First-principles data

DFT (PBE) run on CrSiTe₃ in R3̄, 2D form, 2L finished: EA = 4.49 eV
DFT-LDA run on TaMoSe₄ (tantalum molybdenum selenide) in P6̄m2, neutral Mo antisite on the Ta site, 24-atom supercell at -0.75% equibiaxial strain parallel to (0001), pure elements as reservoirs (remark: doubtful: it includes the strain energy of another functional's geometry) finished: energy of formation = 0.30 eV
PET-MAD-S 1.6 (machine-learned potential) run on Ta₅NbN₃ (tantalum niobium nitride) in Cm finished: V/N = 13.4 Å³/atom
DFT (PBEsol) run on CoNiSi4 in R-3m, (11-20) surface, 3.8 Å film finished: mean nearest-neighbor separation = 2.277 angstrom, film thickness t from the outermost nuclear positions = 2.055 angstrom, minimum atomic pair distance r_min = 2.261 angstrom
DFT (PBEsol) run on Cd₂MgZn₃O₆ (cadmium magnesium zinc oxide) in P1 finished: reciprocal of the direction-averaged inverse hole effective mass = 0.379 m0, ΔH_mix relative to CdZn₂O₃ (R3) and CdMg₂O₃ (R3) = -1.494 meV per atom
AM05 run on ordered Zr₀.₅Ti₀.₅Si in Pmn2₁, (100) surface, film 7.5 angstroms in thickness (remark: doubtful: it includes the strain energy of another functional's geometry) finished: surface formation energy = 2.12 J/m²
optB88-vdW run on HfPtS₂Te₂ in Pm, Cl dopant on a S site (next to 1 Hf and 2 Pt), substituted fraction x = 1/8 finished: density of states within about 0.4 eV of the Fermi energy = 0.258 states/eV per atom
vdW-DF run on kotoite (Mg₃B₂O₆), In dopant on a Mg site (site 2 of 2), substituted fraction x = 1/12 finished: theoretical largest gap near EF = 3.315 eV, theoretical HOMO-LUMO gap = 0.000 eV
PET-OMat-S (machine-learned potential) run on Cd₂AsBr in P3m1, (112̄0) surface, film 4.4 angstroms in thickness finished: surface formation energy = 0.09 J/m²
PBE0@PBE run on LiInSe₂ (lithium indium selenide) in Pna2₁ finished: theoretical energy gap = 3.13 eV; vs measured: band gap = 2.83 eV (300 K, UV-vis-NIR transmission)
MACE-MPA-0 (machine-learned potential) run on MgHfSi₂O₇ in C2, Ga dopant on a Si site, substituted fraction x = 1/6 finished: substitutional energy = 3.89 eV
r2SCAN meta-GGA run on ZnAlInSe₄ (zinc aluminum indium selenide) in I4̄, neutral Al antisite on the In site, pure-element reservoirs, 35-atom supercell finished: energy of formation = -0.77 eV
DFT (PBE) run on ordered Na₀.₅Li₀.₅Ta₀.₅Nb₀.₅O₃ in R3 finished: reciprocal of the direction-averaged inverse hole effective mass = 2.983 m0, G_VRH = 57.05 GPa, VRH-averaged elastic modulus E = 144.5 GPa, C11 = 188.4 GPa, C12 = 51.39 GPa, C13 = 60.62 GPa
DFT (PBE) run on rock salt CsCl, (110) surface, film 12.2 angstroms in thickness finished: ionization potential (IP) = 5.49 eV; vs measured: CsCl (Pm-3m): ionisation energy = 7.71 eV (photoelectric threshold)
r2SCAN meta-GGA run on In₅GaAs₆ (indium gallium arsenide) in Cm, (010) surface, film 19.4 angstroms in thickness finished: theoretical energy gap = 0.55 eV
DFT-LDA run on Fe, (111) film, about 8 Å thick, with Ag for the outermost Fe finished: work function = 4.56 eV
HSE06 hybrid DFT run on NaBiS₂ (sodium bismuth sulfide), (112̄0)-oriented film, around 8 Å thick, {110} surface in the parent cubic setting finished: ionization potential (IP) = 5.23 eV
DFT (PBEsol) run on ordered Mg₀.₅Zn₀.₅O in C2/m, (010) surface, film 4.5 angstroms in thickness finished: mean nearest-neighbor separation = 2.033 angstrom, film thickness t from the outermost nuclear positions = 2.947 angstrom, minimum atomic pair distance r_min = 1.985 angstrom
DFT (PBEsol) run on Pt, (001) surface, film 9.9 angstroms in thickness finished: density of states within about 0.2 eV of the Fermi energy = 1.868 states/eV per atom
LAK run on ordered In₀.₆Ga₀.₄P₀.₄As₀.₆ in Imm2 finished: conduction-band effective mass = 0.08 m0
DFT-LDA run on Li₂NbBiO₆ (lithium niobium bismuth oxide) in R3, Mo dopant on a Nb site, substituted fraction x = 1/4 (remark: doubtful: it includes the strain energy of another functional's geometry) finished: substitutional energy = 2.06 eV
DFT-LDA run on ordered Sb₂S₁.₅Te₁.₅ in P1̄, neutral S antisite on the Sb site (site 2 of 2), pure-element reservoirs, 30-atom supercell finished: energy of formation = 1.19 eV
DFT (PBEsol) run on ordered PbS₀.₅Se₀.₅ in R3̄m finished: V/N = 27.0 Å³/atom
MS2 run on GaP (gallium phosphide), neutral native Ga interstitial, 32 atoms per supercell (remark: doubtful) finished: total magnetic moment per cell = 0.000 μ_B, largest atomic spin magnetic moment = 0.000 μ_B